When BYNO (Pn3̄, no. 201) is calculated with r²SCAN (remark: has imaginary modes; without LO-TO splitting), the maximum zone-center phonon frequency (no LO-TO splitting) is 807 1/cm. Measurements on Ba2YNbO6 (Fm-3m) find a highest zone-centre phonon of 806 cm⁻¹ (powder, Raman).
We ran r²SCAN on Ba4Mg6F19 (I23) (remark: has imaginary modes; without LO-TO splitting) and found that its maximum zone-center phonon frequency (no LO-TO splitting) is 495 1/cm.